Simulation summary

NaMnCl3 [Pnma] by r2SCAN+U → volume per atom 22 A^3/atom [experimental value: NaMnCl3 (R-3): volume 23.36 Å³/atom (diffraction)]
YCo5 [Cmmm], transition: Curie by PBE force theorem, Monte Carlo → TC (magnetic force theorem) 1026 K [experimental value: YCo5 (P6/mmm): Curie temperature 987 K]
MnZnSi2As4 [I-4] by r²SCAN → ΔHf -0.2 eV per atom
Na3Mn4O8 [C2/m] by r²SCAN → density ρ 4.17 g/cm3, atomization energy per atom 4.66 eV per atom
V2WO6 [P-31m] by r²SCAN → volume per atom 10 A^3/atom [experimental value: V2WO6 (P42/mnm): volume 10.55 Å³/atom (diffraction)]
CsCaAlF6 [F-43m] by r²SCAN → ΔHf -3.8 eV per atom
MgTiF6 (magnesium hexafluorotitanate) [Imma] by r²SCAN → net magnetic moment μ 0.0 μ_B/atom
Cs2PbCl6 (cesium hexachloroplumbate(IV)) [Fm-3m] by DD-r2SCANH with spin-orbit coupling → DD-r²SCANH direct–fundamental gap difference Eg,dir − Eg 0.00 eV